First-principles data

Sc2GaAlO6 (R3) / SevenNet-0+D3(BJ) (machine-learned potential) / VRH shear modulus G: 82.39 GPa / Young's modulus (Voigt–Reuss–Hill average): 215.4 GPa / elastic modulus C11: 333.3 GPa / elastic modulus C12: 166.4 GPa / elastic modulus C13: 115.7 GPa / elastic modulus C33: 248.3 GPa
rock-salt PbTe (Fm-3m), +2.4% uniaxial strain along [001] / GW (G₀W₀@PBE) / calculated band gap: 1.06 eV [lab value: unstrained PbTe (rock salt, Fm-3m): band gap = 0.19 eV (4 K, earlier experiment)]
CuGaS2 (Pmm2) / SevenNet-0+D3(BJ) (machine-learned potential) / V/N: 18.3 Å³/atom [lab value: CuGaS2 (I-42d): volume = 18.75 Å³/atom (diffraction)]
Y2AgGa (P4/mmm), at 6 GPa / PBE+SOC / mean density of states in a window of roughly ±0.2 eV centred on E_F: 0.632 states/eV per atom
ordered Sn0.5Si0.5O2 (Cmmm), +2.4% biaxial strain in the (010) plane / revTPSS / calculated band gap: 1.47 eV
ordered Ga0.5Al0.5P (P-4m2) / PBE / elastic modulus C33: 124.6 GPa / elastic modulus C44: 62.21 GPa
Ti4S4SeTe3 (Pm), on the lattice of Mo4S4SeTe3 / HSE06 / calculated band gap: 0.00 eV
SrSc2HfO6 (Imm2) / SevenNet-0 (machine-learned potential) / V/N: 12.9 Å³/atom
HfZrSi2O8 (I-4m2) / GLLB-SC / m_e*: 2.31 m_e
Mg2OsH6 (Fm-3m) / optB88-vdW / calculated minimum direct band gap: 3.401 eV
Bi3SbSe6 (R-3m) / PBE+D3(BJ) / ΔE_f: -0.37 eV atom⁻¹
Ba-I / PBEsol / cell length a: 4.878 Å / ρ_calc: 3.928 g cm⁻³ / mean nearest-neighbour distance: 4.225 Å [lab value: a = 5.025 Å (cI2), density = 3.595 g/cm³ (293 K)]
Pb2TiSnO6 (P4mm) / PBEsol / minimum optical phonon frequency ω_min at the Γ point (imaginary modes negative): -90.61 cm^-1 / orientationally averaged electronic relative permittivity ε_r,∞: 6.770
Zr2CoNiIn (Cmmm), -0.75% biaxial strain in the (001) plane / PET-OMat-S (machine-learned potential) / V/N: 17.1 Å³/atom
CuCo2 (C2/m) / PET-OMat-S (machine-learned potential) / K_0: 177 GPa
SiC3 (R3m), +1.5% biaxial strain in the (0001) plane, other dimensions held / PBEsol / strain energy per atom: 7.425 meV/atom / average in-plane stress (tensile positive): 9.669 GPa